Simulation summary

In the lab, Cu2ZnSnS4 (I-4) shows a formation enthalpy of -468 kJ/mol, or -0.606 eV per atom (at 298 K, by reaction calorimetry from simple sulphides).
Task: estimate the r2SCAN result for Cu2ZnSnS4 (Ama2).
Answer: formation energy -0.49 eV/atom

Q: What does PBEsol give for Rb3TaCO8 (Cm)?
A: The formation energy is -1.82 eV/atom.

Q: What does PBEsol give for Cu2HgGeS4 (P1)?
A: The formation energy is -0.25 eV/atom.

As measured, MoCo3 (P63/mmc) has a formation enthalpy of -21.2 kJ/mol (298 K, solid-electrolyte emf data).
Task: estimate the HSE06 result for MoCo3 (P-6m2) (remark: doubtful: it relaxed to a cell whose proportions differ from the given one's by over 8%).
Answer: formation energy 0.21 eV/atom

Q: What does r²SCAN-L give for Hf4TeS (Amm2) (remark: doubtful: it includes the strain energy of another functional's geometry)?
A: The formation energy is -0.73 eV/atom.

Task: estimate the PBEsol result for Ga4STe5 (C2/m).
Answer: formation energy -0.19 eV/atom

Task: estimate the r2SCAN result for HfPd4Al3 (R-3m).
Answer: formation energy -0.84 eV/atom

Task: estimate the SOGGA result for MnNi3S4 (P-43m).
Answer: formation energy -0.57 eV/atom

Q: What does PET-OMAD-S (machine-learned potential) give for Sn3Si5 (Pmm2)?
A: The formation energy is 0.13 eV/atom.

Task: estimate the PBEsol result for IrAg2Cu2Al5 (Cm).
Answer: formation energy -0.29 eV/atom

Task: estimate the r2SCAN result for Co4Pd (R-3m).
Answer: formation energy 0.06 eV/atom

Task: estimate the r2SCAN result for Au2CuGa (Fm-3m).
Answer: formation energy -0.09 eV/atom

Task: estimate the r²SCAN-L result for Hf2TaVSi4 (Pmm2) (remark: doubtful: it includes the strain energy of another functional's geometry).
Answer: formation energy -0.22 eV/atom

Task: estimate the r2SCAN result for MgAlInS2Te2 (C2).
Answer: formation energy -0.92 eV/atom

Q: What does r2SCAN give for V2Ti2O7 (Fd-3m)?
A: The formation energy is -2.84 eV/atom.

Task: estimate the r2SCAN result for Na2ZnSnSe4 (Fmm2).
Answer: formation energy -0.86 eV/atom

Task: estimate the PBEsol result for Fe2Co2Si (R-3m).
Answer: formation energy -0.32 eV/atom

Task: estimate the SCAN+rVV10 result for CH3SnNO (Pnma) (remark: doubtful: it includes the strain energy of another functional's geometry).
Answer: formation energy -0.14 eV/atom

Q: What does r2SCAN give for Y2Ni2Ga3 (C2/m)?
A: The formation energy is -0.64 eV/atom.

Q: What does PET-OMat-S (machine-learned potential) give for Cd3SbBr3 (Pm-3m)?
A: The formation energy is -0.58 eV/atom.

Q: What does r2SCAN give for InGa2Se4 (P-42m)?
A: The formation energy is -0.57 eV/atom.

Q: What does mBEEF give for Y4FeNi3 (I4/mmm) (remark: doubtful: it includes the strain energy of another functional's geometry)?
A: The formation energy is -0.20 eV/atom.

Q: What does LDA give for CaAu4P2 (Cmmm) (remark: doubtful: it includes the strain energy of another functional's geometry)?
A: The formation energy is -0.37 eV/atom.

Q: What does r²SCAN+D3(BJ) give for WTi3Se8 (P-6m2)?
A: The formation energy is -1.01 eV/atom.